Computed values

Q: What does PBEsol give for Zn on the Pt site in Nb-Mn-Pt compound Nb$_2$Mn$_3$Pt (No. 166) (1-in-4 replacement)?
A: The DOS within ~0.4 eV of E$_F$ is 1.139 states/eV per atom.

Q: What does evGW0@r2SCAN give for YSc4InN6 (P-3m1)?
A: The theoretical largest gap near E$_F$ is 1.155 eV and the theoretical E$_{gap}$ (HOMO-LUMO) is 1.155 eV.

Q: What does PBEsol give for a (110) slab of yttrium aluminum carbide (YAlC) (No. 63) (film 9.7 angstroms in thickness)?
A: The surface energy γ is 2.21 J m-2.

Task: estimate the HSE06 result for KRb₂At₃ (No. 164).
Answer: volume 53.3 Å3/atom

Task: estimate the MACE-MPA-0 (machine-learned potential) result for Fe on the Ru site in Ru$_2$SrGeAs (No. 107) (1-in-10 replacement).
Answer: substitution energy E$_{sub}$ 0.65 eV

Q: What does r2SCAN give for the La-Ag compound La$_3$Ag$_2$ (No. 69)?
A: The lattice parameter a is 5.417 angstrom, the lattice parameter b is 5.421 angstrom, the lattice parameter c is 20.14 angstrom, the ρ is 7.102 g/cm^3, the mean distance to the closest neighbouring atom is 3.283 angstrom and the average distance between Ag and its 8 nearest neighbours is 3.295 angstrom.

Q: What does HSE06 give for a (101)-cut slab of La-Pd-Ga compound La$_2$PdGa$_{10}$ (roughly 13 angstroms thick, using the ordered phase's crystallographic axes, outermost gallium atoms replaced by indium)?
A: The workfunction is 3.98 eV.

Task: estimate the rMS-RPBEl result for the (110) surface of CaLaPdAu (F-43m) (7.6 Å film) (remark: doubtful: it includes the strain energy of another functional's geometry).
Answer: surface energy γ 0.71 J m-2

Task: estimate the SevenNet-l3i5 (machine-learned potential) result for a (001) slab of sodium rhenium oxide (NaReO$_4$) (No. 88) (film 8.7 angstroms in thickness).
Answer: surface energy γ 0.16 J m-2

Q: What does PBEsol give for Al substituting for In in zinc-blende InSb (F-43m) (1 in 16)?
A: The substitution energy E$_{sub}$ is -0.03 eV.

Q: What does r2SCAN give for a neutral vacant Cu site (site 3 of 6) in Ag-Cu-In compound Ag$_2$Cu$_3$In (No. 156) (48-atom supercell)?
A: The average outward displacement of the defect's nearest neighbors is -0.097 angstrom and the maximum change in position of a host atom is 0.713 angstrom.

Task: estimate the HSE06 result for a (11-20) slab of hafnium nickel arsenide (HfNi$_2$As$_2$) (No. 164) (film 7.9 angstroms in thickness) (remark: doubtful: it includes the strain energy of another functional's geometry).
Answer: surface energy γ 1.29 J m-2

Q: What does optB88-vdW give for Mn6GeGa (Amm2)?
A: The DOS within ~0.4 eV of E$_F$ is 1.219 states/eV per atom, the spin polarisation of the electronic states near the Fermi level is 31.42 % and the largest on-site spin moment is 1.568 μ_B.

Q: What does r2SCAN+D3(BJ) give for a neutral Se-on-Pt antisite (site 3 of 4) in Pt$_4$TiSe$_8$Te$_2$ (No. 156) (45-atom supercell)?
A: The average outward displacement of the defect's nearest neighbors is 0.142 angstrom and the maximum change in position of a host atom is 0.147 angstrom.

Task: estimate the PBEsol result for Li substituting for Ga (site 1 of 2) in monoclinic Ga2S3 (Cc) (1 in 24).
Answer: substitution energy E$_{sub}$ 1.18 eV

Q: What does HSE06 give for the (100) β-GaAgO$_2$ surface (film 8.2 angstroms in thickness)?
A: The surface energy γ is 0.85 J m-2.

Task: estimate the r2SCAN+SOC result for a neutral Sn-on-Pd antisite in Sc-Pd-Ni-Sn compound Sc$_3$Pd$_2$NiSn$_3$ (No. 189) (27-atom supercell).
Answer: DOS within ~0.4 eV of E$_F$ 0.446 states/eV per atom

Q: What does WC give for a (100) slab of Ti-V-Mn compound TiV$_2$Mn (No. 71) (film 8.8 angstroms in thickness) (remark: doubtful: it includes the strain energy of another functional's geometry)?
A: The surface energy γ is 2.89 J m-2.

Q: What does MACE-MPA-0 (machine-learned potential) give for calcium nickel germanide (Ca$_3$Ni$_7$Ge$_2$) (No. 166)?
A: The elastic stiffness c44 is 43.13 GPa, the highest Γ-point phonon frequency of the simulation cell is 242.9 1/cm, the ν$_{VRH}$ is 0.280, the polycrystalline longitudinal sound velocity is 4.851 km/s, the transverse sound velocity v$_t$ of the polycrystalline aggregate is 2.683 km/s and the θ$_D$^el is 357.2 K.

Task: estimate the r2SCAN+D3(BJ)-ATM result for a neutral N vacancy (4-fold site) in ZrGeSiN4 (I212121) (28-atom cell).
Answer: theoretical largest gap near E$_F$ 0.715 eV and theoretical E$_{gap}$ (HOMO-LUMO) 0.355 eV

Q: What does PET-OMat-S (machine-learned potential) give for the Ta-V-Fe compound TaV$_2$Fe$_3$ (No. 123)?
A: The volume is 12.6 Å3/atom.

Task: estimate the rev-vdW-DF2 result for a neutral vacant Ta site (site 1 of 3) in Ta-Nb compound Ta$_7$Nb$_9$ (No. 221) (32-atom supercell).
Answer: DOS within ~0.4 eV of E$_F$ 1.206 states/eV per atom

Q: What does optB88-vdW give for Zn on the Si site in iridium silicide (Ir$_3$Si) (No. 140) (1-in-8 replacement) (remark: doubtful: it includes the strain energy of another functional's geometry)?
A: The substitution energy E$_{sub}$ is 1.75 eV.

Q: What does SOGGA give for a neutral native Ga interstitial in indium gallium aluminum antimonide (InGa$_5$Al$_2$Sb$_8$) (No. 1) (supercell size: 32 atoms, reference: pure elements) (remark: doubtful: it includes the strain energy of another functional's geometry)?
A: The defect formation enthalpy ΔH$_f$ is 0.90 eV.

Q: What does r2SCAN+rVV10 give for a (11-20) slab of cesium indium vanadium chloride (CsInVCl$_6$) (No. 149) (film 6.5 angstroms in thickness) (remark: not the ground state)?
A: The largest on-site spin moment is 2.483 μ_B.

Task: estimate the vdW-DF-cx result for Pb on the Lu site (7-fold site) in lutetium tantalum oxide (Lu$_3$TaO$_7$) (No. 20) (1-in-12 replacement).
Answer: M$_{tot}$ per cell 1 μ_B and largest on-site spin moment 0.241 μ_B

Q: What does PBEsol give for Bi substituting for Ni (6-fold site) in Ni2Mo3O8 (P63mc) (1 in 4)?
A: The M$_{tot}$ per cell is 5 μ_B.

Task: estimate the mBEEF result for a (001) film of ZrIr4Sn6 (about 10 Å thick (on the ordered crystal's own axes), with Pb for the outermost Sn).
Answer: workfunction 4.35 eV

Task: estimate the r2SCAN+D3(BJ) result for a neutral native Te interstitial in hafnium telluride (HfTe$_2$) (No. 186) (24-atom supercell).
Answer: maximum change in position of a host atom 0.343 angstrom

Q: What does HSE06 give for Hf on the Nb site in strontium niobium oxide (Sr$_3$Nb$_4$O$_{12}$) (No. 204) (1-in-8 replacement)?
A: The DOS within ~0.4 eV of E$_F$ is 0.140 states/eV per atom.

Q: What does r2SCAN give for Ta4W5 (I4/mmm)?
A: The lattice parameter a is 9.673 angstrom and the lattice parameter c is 3.212 angstrom.

Experimentally, CdO (Fm-3m) has a volume of 12.94 Å³/atom (diffraction).
Q: What does LDA give for cadmium oxide (CdO) (No. 194)?
A: The volume is 14.7 Å3/atom.